Computed values

With SevenNet-0+D3(BJ) (machine-learned potential), we obtain for C9H14F6N2O4 (P2_1) a lowest optical-branch frequency at the BZ center (negative for an imaginary mode) of 22.03 cm-1.
With rVV10, we obtain for C15Bi2O15W3 (P-1) (at 1.5 GPa) a lowest optical-branch frequency at the BZ center (negative for an imaginary mode) of 17.79 cm-1.
With r2SCAN meta-GGA, we obtain for 21H-SiC (-1.5% biaxial strain in the (0001) plane) a lowest optical-branch frequency at the BZ center (negative for an imaginary mode) of 46.02 cm-1, a mean clamped-ion dielectric constant of 6.540, a polarization-averaged long-wavelength refractive index of 2.557 and a birefringence (n_e − n_o) of 0.058. Experiment gives unstrained SiC (F-43m) an electronic permittivity of 6.52. Experiment gives unstrained SiC (phase not stated) a refractive index of 2.654. Experiment gives unstrained SiC (α (4H or 6H)) a size of the birefringence of 0.043 (single crystal, at 589 nm).
With DFT (PBEsol), we obtain for AlPd6Te (P4/mmm) a lowest optical-branch frequency at the BZ center (negative for an imaginary mode) of 60.28 cm-1.